Calculated properties

| Crystal | Space group | System | measured | Theory | Remark | Result |
|---|---|---|---|---|---|---|
| TaNi$_{7}$ | Fm$\bar{3}$m | - | - | optB86b-vdW | - | magnetic moment 0.09 μB per atom |
| Ni3InSnS2 | R-3m | -0.75% biaxial strain in the (0001) plane | - | HISS | - | density of states within about 0.2 eV of the Fermi level 0.270 states/eV per atom; energy relative to the unstrained cell 0.906 meV/atom; mean in-plane stress, positive in tension -1.203 GPa |
| SnZnSSe | P3m1 | +3% biaxial strain in the (0001) plane | - | r2SCAN+rVV10 | - | lattice constant a 3.973 Å; lattice constant c 15.49 Å; density 4.627 g/cm³; mean distance to the nearest neighbour 2.518 Å; shortest distance from Se to its first shell of neighbours 2.726 Å; longest distance from Se to its first shell of neighbours 2.729 Å |
| Mo$_{3}$Co$_{2}$NiSi$_{3}$ | P3m1 | - | - | r2SCAN meta-GGA | - | formation energy 0.06 eV per atom |
| Y$_{8}$Pd | P$\bar{6}$2m | -1.6% biaxial strain in the (0001) plane | - | r2SCAN meta-GGA | - | lattice constant a 9.060 Å; lattice constant c 3.789 Å; density 5.040 g/cm³; mean distance to the nearest neighbour 3.167 Å; shortest distance from Y to its first shell of neighbours 2.914 Å; longest distance from Y to its first shell of neighbours 3.789 Å |
| Zr$_{4}$Co$_{3}$NiSi$_{4}$ | I$\bar{4}$2m | +1.5% biaxial strain in the (001) plane | - | r2SCAN meta-GGA | - | magnetic moment 0.25 μB per atom |
| Ti$_{4}$CrCu$_{3}$ | P4/mmm | - | - | PET-OMat-S (machine-learned potential) | - | bulk modulus 126 GPa |
| La$_{5}$Pb$_{2}$O$_{12}$ | C2/m | - | - | HISS | - | calculated band gap 0.00 eV |
| HNiSe$_{2}$ | Pmn2$_{1}$ | - | - | RPA@r2SCAN | - | formation energy -0.17 eV per atom |
| Pd$_{2}$NiSn | P4/nmm | - | - | HSE12 | - | density of states within about 0.2 eV of the Fermi level 0.241 states/eV per atom |
| BaNiPb3 | I4mm | - | - | SevenNet-l3i5 (machine-learned potential) | - | shear modulus (Hill average) 10.36 GPa; Young's modulus (Hill average) 28.99 GPa; elastic constant C11 69.24 GPa; elastic constant C12 35.40 GPa; elastic constant C13 39.00 GPa; elastic constant C33 64.38 GPa |
| Rb$_{2}$PbS$_{2}$ | Ibam | - | - | HSE06 hybrid DFT | - | calculated smallest direct gap 2.213 eV; hole mass (harmonic mean over directions) 2.458 m_e |
| Zr$_{4}$Au$_{4}$AlGa$_{3}$ | P$\bar{4}$3m | - | - | GGA-PBEsol | doubtful: two programs disagree under PBEsol | refractive index at 193 nm 1.521 |
| C5H3I2N | Fmm2 | - | volume 16.30 Å³/atom (148 K, diffraction) | r2SCAN+D3(BJ) | - | volume 16.1 Å³ per atom |
| Sn$_{3}$Si | Imm2 | - | - | GFN1-xTB (tight binding) | doubtful: this method may have relaxed the cell to another structure than the given one | volume 29.2 Å³ per atom |
| MgCd2SnS4 | Imm2 | - | - | r2SCAN+rVV10 | - | onset of strong absorption (10 per μm) 2.119 eV; reflectance at 589 nm 26.75 %; refractive index at 589 nm 3.066; extinction coefficient at 589 nm 0.460; refractive index at 193 nm 1.728; extinction coefficient at 193 nm 1.463 |